compound, space group, case, functional, remark, result, observed
barium metaniobate, #12, -, RS-DDH, -, calculated minimum direct energy gap 5.890 eV, "BaNb2O6 (C2221): band gap 3.84 eV (powder, diffuse reflectance)"
ordered Cs0.5Na0.5MgSb0.25As0.75, #107, "under biaxial strain of -3.6% in the (001) plane, other dimensions fixed", DFT (PBEsol), doubtful, average electronic part of the relative permittivity 7.620; mean long-wavelength refractive index 2.760, -
GaAl5N5As, Cm, -, OFR2, -, mean atomic volume 12.1 Å^3/atom, -
AgLiO4Sr2, #123, under uniaxial strain of +1.5% in the [001] direction, MACE-MPA-0+D3(BJ) (machine-learned potential), without LO-TO splitting, highest-frequency Γ mode without LO–TO splitting 551 cm⁻¹, -
BrCl2H3I3K3, #1, -, DFT (PBEsol), -, mean atomic volume 36.4 Å^3/atom, -
CdHgZn2Se4, P3m1, at 4 GPa, AM05, -, calculated minimum direct energy gap 0.286 eV, -
Ag4BCu2Sc2, #139, -, DFT (r2SCAN), -, ΔE_f 0.11 eV atom⁻¹, -
O8Ru3W, #71, -, BLYP, -, calculated E_g 0.00 eV, -
Ge2IrSr, #166, -, DFT (r2SCAN), -, mean atomic volume 21.2 Å^3/atom, -
GePdS4, #12, -, r2SCAN+rVV10, -, mean atomic volume 19.2 Å^3/atom, -
BiCuOSe, #129, under an applied pressure of 12 GPa, DFT (r2SCAN), -, calculated E_g 0.87 eV, "BiCuOSe (ZrSiCuAs type, P4/nmm) at ambient pressure: band gap 0.8 eV (approximate)"
Bi2In2Sn, #12, "under biaxial strain of +1% in the (100) plane, other dimensions fixed", DFT (r2SCAN), without LO-TO splitting, highest-frequency Γ mode without LO–TO splitting 108 cm⁻¹, -
AsO6SnV, #149, -, LDA+U, not the ground state, mean atomic volume 10.3 Å^3/atom, -
ordered In0.5Al0.5P0.75As0.25, #160, -, DFT (PBEsol), -, mean atomic volume 23.4 Å^3/atom, -
quaternary Heusler CoMnNiSn, -, -, hybrid DFT (HSE06), -, ΔE_f -0.39 eV atom⁻¹, -
SrCaNb2B8, Immm, -, DFT-LDA, doubtful: it includes the strain energy of another functional's geometry, ΔE_f -0.51 eV atom⁻¹, -
Hf2OS, #194, -, SOGGA, -, mean atomic volume 13.6 Å^3/atom, -
barium aluminum tantalate, #225, -, DFT (PBEsol), -, compression modulus 176 GPa, -
O4RuTa, #65, -, DFT (r2SCAN), -, lattice parameter a 6.632 Å; cell length b 6.683 Å; length of lattice vector c 3.059 Å; theoretical density 8.475 g/cm^3; mean nearest-neighbour (NN) spacing 1.991 Å, -
InGa2AlAs4, Amm2, "-3% uniaxial strain along [100], other dimensions held", r2SCAN+D4, -, E(ε) − E(0) 9.342 meV atom⁻¹; applied uniaxial stress (σ > 0 for tension) -4.287 GPa, -
ordered Lu2Se2.5S0.5, #6, -, DFT (r2SCAN), -, mean atomic volume 27.0 Å^3/atom, -
In2BiSbSe4Te2, Cm, -, DFT-LDA, doubtful: it includes the strain energy of another functional's geometry, formation energy referenced to the P3m1 phases of InSbSe2Te and InBiSe2Te 0.852 meV atom⁻¹, -
Br2PtSe, #11, -, DFT-LDA, doubtful: it includes the strain energy of another functional's geometry, ΔE_f -0.48 eV atom⁻¹, -
La2MgY, #99, -, DFT-LDA, -, density of states N(E) averaged over approximately E_F ± 0.2 eV 1.199 states/eV per atom; average Fermi velocity 2.909 10⁵ m/s, -
RhS2Te, #12, +1.6% equibiaxial strain in (001), HISS, without LO-TO splitting, highest-frequency Γ mode without LO–TO splitting 381 cm⁻¹, -
Ag2PtY3, #123, -, MACE-MPA-0 (machine-learned potential), -, mean atomic volume 23.3 Å^3/atom, -
Ca3Mn2O5, #71, -, rVV10, -, density of states N(E) averaged over approximately E_F ± 0.2 eV 0.162 states/eV per atom; electron spin polarization in an energy window around E_F -37.32 %; maximum site-projected spin moment 2.980 μB, -
ordered SnS0.5Se1.5, #6, -, DFT (r2SCAN), doubtful: it includes the strain energy of another functional's geometry, ΔE_f -0.44 eV atom⁻¹, -
potassium phosphide, #194, +3.6% equibiaxial strain in (0001), hybrid DFT (HSE06), -, calculated minimum direct energy gap 0.720 eV, -
beta-mercury sulfide, #216, +3% equibiaxial strain in (001), LDA+SOC, -, mean atomic volume 24.5 Å^3/atom, unstrained HgS (F-43m): volume 25.05 Å³/atom (diffraction)
ordered Ba0.5Sr0.5ZnOS, #156, -, DFT (PBEsol), -, total (electronic + ionic) dielectric constant 11.5, -
ordered AlAs0.25Sb0.75, #25, -, OFR2, -, electron effective mass m* 0.20 m_0, -